Calculated properties

When a neutral Al-on-Co antisite defect (Al_Co) in intermetallic CoNi₂AgAl₄ in P4/mmm (32-atom simulation cell) is calculated with HISS, the density of states within about 0.4 eV of the Fermi level is 0.194 states/eV per atom, the spin polarisation near the Fermi level is -17.95 %, the net spin moment of the cell is 5.252 μB and the largest spin moment on one atom is 1.619 μB.
We ran HSE06 on a P dopant on a Se site (P_Se) in MgZn₅S₅Se in P3m1 (substitution level 1/4) (remark: doubtful) and found that its calculated widest gap near the Fermi level is 2.365 eV.
We ran r²SCAN on ordered ZnS₀.₅Te₀.₅ in R3m and found that its lattice constant a is 4.075 Å and its lattice constant c is 39.96 Å.
We ran PET-OMat-S (machine-learned potential) on chalcopyrite copper indium sulfide and found that its elastic constant C44 is 36.30 GPa, its Poisson's ratio (Hill average) is 0.330, its longitudinal speed of sound in a polycrystal is 4.586 km/s, its transverse speed of sound in a polycrystal is 2.311 km/s and its elastic Debye temperature is 276.5 K. As measured, it has a Debye temperature of 273 K (calorimetric, low-temperature heat capacity).
We ran GGA-PBEsol on Zr₂BN(001) surface in Cmcm (6.4 Å thick film) and found that its calculated band gap is 0.00 eV.
When the (100) facet of In₂AlSb₃ (indium aluminum antimonide) in Pmmn (12.5 Å thick film) is calculated with SOGGA, the density of states within about 0.2 eV of the Fermi level is 0.369 states/eV per atom.
When intermetallic Ca₄Zn₂Al(0001) surface in R-3m (8.4 Å thick film) is calculated with HSE06, the density of states within about 0.2 eV of the Fermi level is 0.453 states/eV per atom.
When a Sn dopant on a Cu site (Sn_Cu) in infinite-layer CaCuO₂ (doped with 25% tin) is calculated with HSE06, the density of states within about 0.4 eV of the Fermi level is 0.178 states/eV per atom.
We ran LAK on ordered In₀.₅Ga₀.₅NbO₄ in P2 and found that its calculated band gap is 3.78 eV.
When a Ca dopant on a La site (Ca_La) in intermetallic LaScZn₂ in P4/mmm (substitution level 1/8) is calculated with HSE06 (remark: doubtful: it includes the strain energy of another functional's geometry), the substitution energy is 0.20 eV.
When a F dopant on an O site (F_O) in Ba₂Mn₂As₂O in C2/m (substitution level 1/4) is calculated with HSE06 (remark: doubtful), the net spin moment of the cell is 0.001 μB and the largest spin moment on one atom is 4.297 μB.
When Ga substituting for Sn (next to 3 Ge and 1 Sn) in Sn5SiGe6 in P1 (1 in 10) is calculated with GGA-PBEsol, the substitution energy is -0.12 eV.
We ran PET-OMAD-S (machine-learned potential) on intermetallic TaVAl₆ in P4/mmm and found that its formation energy is -0.29 eV per atom.
We ran GGA-PBEsol on the (100) facet of indium tungstate (In₂W₃O₁₂) in Pbcn (13.5 Å thick film) and found that its ionization energy is 8.18 eV.
We ran HSE06 on Ga substituting for Hg in AgCuHgGeSe4 in I-4 (1 in 4) (remark: doubtful: it includes the strain energy of another functional's geometry) and found that its substitution energy is 0.00 eV.
We ran r²SCAN on the (010) surface of Ni3Sn2Sb2 in Cm (8.1 Å film) and found that its mean distance to the nearest neighbour is 2.526 Å, its distance between the film's outermost nuclei is 6.332 Å and its shortest distance between two atoms is 2.474 Å.
We ran r²SCAN on a Bi dopant on an As site (Bi_As) in luzonite Cu₃AsS₄ (substitution level 1/4) and found that its substitution energy is 0.32 eV.
We ran r²SCAN on a (101) surface slab of intermetallic Ba₄CaZn (thickness ≈ 8 Å, indices referred to the ordered cell, Sr substituted for the outermost Ba) and found that its density of states within about 0.2 eV of the Fermi level is 1.564 states/eV per atom.
We ran r²SCAN on Bi substituting for Al in RuAl2 in Fddd (1 in 16) and found that its lattice constant a is 4.765 Å, its lattice constant b is 8.108 Å, its lattice constant c is 8.888 Å, its mean distance from the doped site to its 10 nearest neighbours is 2.781 Å and its change in volume per atom is 4.101 %.
When a neutral Ti vacancy in TiMnRh2 in P4/mmm (32-atom cell) is calculated with GGA-PBEsol, the density of states within about 0.4 eV of the Fermi level is 0.571 states/eV per atom, the spin polarisation near the Fermi level is 37.73 %, the net spin moment of the cell is 37.11 μB and the largest spin moment on one atom is 3.827 μB.
When P substituting for S (site 2 of 4) in ZrMo3S8 in Imm2 (1 in 16) is calculated with r²SCAN+rVV10+SOC, the density of states within about 0.4 eV of the Fermi level is 0.321 states/eV per atom.
When intermetallic Ta₄W₃ in Cm is calculated with EAM (force field), the volume is 17.0 Å³ per atom.
When the (010) facet of iron dinitride (FeN₂) in Pnnm (4.6 Å thick film) is calculated with TM, the work function is 4.44 eV.
When a neutral C vacancy (V_C) (next to 1 Nb, 1 Ta and 4 Ti) in ordered TiTa₀.₅Nb₀.₅C₂ in I4/mmm (pure-element reservoirs, 32-atom supercell) is calculated with PET-MAD-S 1.6 (machine-learned potential), the formation energy is 0.98 eV.